Calculated properties

Within SevenNet-0 (machine-learned potential), orthorhombic Pt10Zn3Sn3 (space group Amm2) ((100) plane strained biaxially by +2.4%) is found to have a strain energy Es of 4.918 meV atom⁻¹ and an average in-plane normal stress (+ tensile, − compressive) of 1.930 GPa. trigonal Ga2InN3 (space group P-3m1) (lattice fixed to that of Sc2InN3) was studied in DFT (LDA) (remark: doubtful), where its DOS near EF (about ±0.2 eV) equals 0.076 states/eV per atom. MnCuTe2 (space group P4/mmm) was studied in DFT (r2SCAN) (remark: doubtful), where its DOS near EF (about ±0.2 eV) equals 0.376 states/eV per atom and its ⟨vF⟩ equals 7.763 10⁵ m/s. Within DFT (PBE), orthorhombic molybdenum hemicarbide (space group Pbcn) is found to have a distance from Mo to its farthest first-shell neighbor of 2.129 Å. Within TPSS, monoclinic Pd3NiGe2Si2 (space group Pm) ((001) plane strained biaxially by +2%) is found to have a calculated band gap Eg of 0.00 eV. WC-type NbN (space group P-6m2) (+1% uniaxial strain along [0001]) was studied in PET-MAD-S 1.6 (machine-learned potential), where its strain energy Es equals 1.984 meV atom⁻¹ and its uniaxial stress (+ tensile, − compressive) equals 5.849 GPa. Within DFT (PBE), orthorhombic ditantalum pentoxide (space group Pmm2) is found to have a volume of 12.5 Å3/atom. When Ta2O5 (Pmmm) is measured, the volume is 12.73 Å³/atom (diffraction). Within DFT (PBEsol), rhombohedral zinc silicon nitride (space group R3m) (remark: without LO-TO splitting) is found to have a highest phonon wavenumber at q = 0 (without LO–TO splitting) of 1000 cm^-1. Within SevenNet-0 (machine-learned potential), tetragonal K2AuInI6 (space group P4/mmm) is found to have a volume of 42.1 Å3/atom. Within DFT (PBEsol), tetragonal PdPb2 (space group I4/mcm) (under 1 GPa) is found to have a volume strain εV of -1.185 %. tetragonal Ge2ZrSnO6 (space group P4/mmm) was studied in AM05, where its volume equals 13.4 Å3/atom. Fe2Co4InAl (space group R-3m) (+2.4% biaxial strain in the (0001) plane) was studied in DFT (PBE), where its volume equals 12.9 Å3/atom. orthorhombic Ti5Nb (space group Pmmm) ((010) plane strained biaxially by -1.2%) was studied in DFT (PBE), where its DOS near EF (about ±0.2 eV) equals 1.694 states/eV per atom and its average in-plane normal stress (+ tensile, − compressive) equals -0.466 GPa. Within DFT (PBEsol), 4H-zinc monosulfide is found to have a static k value of 8.9. Experimentally, ZnS (F-43m) has a static permittivity of 8.9 (300 K, oscillator fit to infrared reflectivity). hexagonal Cu6Ir3Pt (space group P-6m2) (under 4 GPa) was studied in r2SCAN+SOC, where its calculated band gap Eg equals 0.00 eV. Within PET-OMAD-S (machine-learned potential), monoclinic HfTiRu2O8 (space group P2/m) (under uniaxial strain of +2.4% in the [100] direction) is found to have a volume of 11.0 Å3/atom. hexagonal Al2PBr (space group P-6m2) was studied in MACE-MPA-0 (machine-learned potential) (remark: doubtful: it includes the strain energy of another functional's geometry), where its E_form equals -0.24 eV/atom. Within DFT (PBE), rhombohedral GaAl3O6 (space group R3) ((0001) plane strained biaxially by +2.4%) is found to have a strain along the (0001) plane normal of -1.228 %. MgGeN2 (space group R-3m) (+2% biaxial strain in the (0001) plane) was studied in MACE-MPA-0+D3(BJ) (machine-learned potential), where its strain energy Es equals 12.19 meV atom⁻¹ and its average in-plane normal stress (+ tensile, − compressive) equals 9.714 GPa. Within DFT (PBE), tetragonal Ca2BiTaO6 (space group I4/m) (remark: doubtful: it includes the strain energy of another functional's geometry) is found to have an E_form of -2.45 eV/atom. Within PBEsol+D3(BJ), hexagonal Mg2STe (space group P63mc) is found to have a calculated band gap Eg of 1.58 eV. monoclinic Na4RuIrO6 (space group C2) was studied in PBE0@PBE, where its magnetic moment per atom equals 0.25 μB per atom. Within DFT (PBE), orthorhombic GeSi3 (space group Pmn21) is found to have a hole eff. mass (directional harmonic avg.) of 0.189 mₑ. trigonal Cd5MgS5Se (space group P3m1) was studied in LAK, where its electron effective mass m* equals 0.20 mₑ.